Simulation summary

Formula; Symmetry; System; Method; V/N [A^3/atom]; measured
Pt3Zn; Fmmm; -; PET-OMat-S (machine-learned potential); 15.2; Pt3Zn (Pm-3m): volume = 14.75 Å³/atom (diffraction)
InAl4P3As2; Imm2; -1.2% biaxial strain in the (001) plane; GFN1-xTB (tight binding); 22.0; -
Mg4PdAl; I422; -; BEEF-vdW; 20.0; -
AuF2; Cmce; -; optB88-vdW; 15.7; -